formula, space group, method, volume [Å³ per atom], expt.
CuNi4Se5, Cmcm, r2SCAN+rVV10, 16, -
ScP, F-43m, r2SCAN+rVV10, 26, ScP (Fm-3m): volume = 18.74 Å³/atom (diffraction)
HfTa2W4, P63/mmc, DFT-r2SCAN, 18, -
MgMnFeS3, P1, r2SCAN+rVV10, 17, -